Simulation summary

Calculations on Na2ZnSnSeS3 [Cm] with DFT (r2SCAN) yield a static permittivity of 7. Calculations on YLuSi2O7 [C2, monoclinic] with hybrid DFT (HSE06) (remark: doubtful) yield a hole mass (harmonic mean over directions) of 2.458 m_e. Calculations on SrSnTe2 [R-3m] with evGW0@r²SCAN yield a calculated smallest direct gap of 1.770 eV. With DFT (r2SCAN), we obtain for rock-salt TiC [Fm-3m] (-0.75% uniaxial strain along [001]) a volume of 10 Å³ per atom. Measurements on unstrained TiC (Fm-3m) find a volume of 10.13 Å³/atom (diffraction). With DFT (r2SCAN), we obtain for Pb2CdS2Se [I4/mmm, tetragonal] a volume of 26 Å³ per atom. With hybrid DFT (HSE06), we obtain for gamma-CsPbI3 [Pnma] (+1% biaxial strain in the (001) plane) a lowest optical phonon at the zone centre (negative if imaginary) of 14.66 cm⁻¹. Calculations on Zr6NiGa2 [P-62m] (at 2 GPa) with DFT (PBEsol) yield a lowest optical phonon at the zone centre (negative if imaginary) of 107.9 cm⁻¹. Calculations on Cd5S3Te2 [Imm2, orthorhombic] with hybrid DFT (HSE06) yield a calculated smallest direct gap of 1.104 eV and a hole mass (harmonic mean over directions) of 0.447 m_e.